Formula; Symmetry; System; Functional; Remark; Result; experiment
cadmoselite (CdSe); -; -1.6% biaxial strain in the (11-20) plane; DFT (PBEsol); -; lowest ω_opt(Γ) (< 0 if imaginary) 29.34 1/cm; -
ScSbO₄; I4₁/amd, tetragonal; -; MACE-MPA-0 (machine-learned potential); -; lowest ω_opt(Γ) (< 0 if imaginary) 88.16 1/cm; -
MoSi2-type Ti₂Zn; I4/mmm, tetragonal; -; DFT (PBE); -; "ρ × λ (directional average) 10.11 10⁻¹⁶ Ω m²; resistivity–mean free path product in the basal plane 9.730 10⁻¹⁶ Ω m²; out-of-plane (c-axis) ρλ product 10.97 10⁻¹⁶ Ω m²; ν (Hill average) 0.313; speed of sound (longitudinal, polycrystalline) 5.675 km s⁻¹; aggregate shear-wave velocity V_S 2.963 km s⁻¹"; -
Cs₂LiInBr₆; P4/mmm, tetragonal; -; DFT (PBEsol); -; average volume per atom 32.8 Å³ per atom; -
Sc₃InAl₂N₆; P4mm, tetragonal; +1.6% biaxial strain in the (001) plane, other dimensions held; DFT (PBE); without LO-TO splitting; maximum zone-center phonon frequency (no LO-TO splitting) 781 1/cm; -
TaNbN₂; Imm2, orthorhombic; -; DFT (PBEsol); -; B_0 350 GPa; -
L10 NiCu; -; -; DFT (r2SCAN); -; ⟨v_F⟩ 3.218 10⁵ m/s; -
2H-WSe₂; -; -; DFT (LDA); -; calculated direct band gap 1.620 eV; smallest direct gap 1.69 eV (0 K, reflectance of the A exciton)
Ag₂InN₂I; I-4m2, tetragonal; +1.5% biaxial strain in the (001) plane; DFT (PBE); -; calculated band gap 0.00 eV; -
VSSe; -; 2D sheet; DFT (PBE); -; "length of lattice vector a 3.263 Å; average nearest-neighbor distance ⟨d_NN⟩ 2.415 Å; thickness excluding van der Waals radii 3.094 Å; minimum first-shell distance around V 2.366 Å; longest V bond length in the first coordination shell 2.513 Å"; -
SnHfO₄; Cmmm, orthorhombic; -; DFT (PBEsol); -; B_0 209 GPa; -
PbWSe4; I41/a; -; r2SCAN+rVV10; -; "m_h* (harmonic average over directions) 0.734 m_0; Hill-averaged shear modulus G_H 7.91 GPa; VRH Young's modulus 22.09 GPa; elastic tensor component C11 61.07 GPa; elastic tensor component C12 35.97 GPa"; -